DFT results

r2SCAN+rVV10 predicts that BaCuO2 (space group No. 63) has a computed bandgap of 0.00 eV.

LDA predicts that beta-Si3N4 (space group P63/m) has a computed bandgap of 4.08 eV. Experiment gives Si3N4 (amorphous) a band gap of 5.0 eV (stoichiometric).

PBEsol predicts that Ba2Cu2LaO8Ta (space group No. 123) has a computed bandgap of 0.00 eV.

HSE06@PBE predicts that SnO2 (space group R32) has a computed bandgap of 3.71 eV. As measured, SnO2 (rutile, P42/mnm) has a band gap of 3.8 eV (powder, UV-vis-NIR diffuse reflectance).

LDA predicts that a 2D sheet of S2Ta (+3% in-plane biaxial strain) has a computed bandgap of 0.00 eV.

PW91 gives a 2D sheet of Cl4MgMn a computed bandgap of 1.98 eV.

LDA gives HfNbS6Sn (space group No. 156) a computed bandgap of 0.00 eV.

revPBE gives GePd2Sn (space group No. 31) (uniaxially strained by -3% along [100], zero transverse strain) a computed bandgap of 0.00 eV.